Experiment gives La3InC (Pm-3m) a = 5.2 Å (powder X-ray diffraction). When antiperovskite La3InC is calculated with r2SCAN meta-GGA, the lattice parameter along the a axis is 5.255 Å.
We ran DFT-LDA on a perovskite-type SrTiO3/LaAlO3 superlattice with (110) interfaces (alternating layers 3 and 1 cation planes thick, unstressed, P21/m structure, pseudocubic setting with a ≤ b) (remark: not checked against measurements) and found that its unit-cell edge length a is 3.816 Å, its lattice constant b is 3.841 Å, its unit cell parameter c is 3.828 Å, its V/Z is 56.13 Å³ and its mean interoctahedral B–X–B bond angle is 169.9 degrees.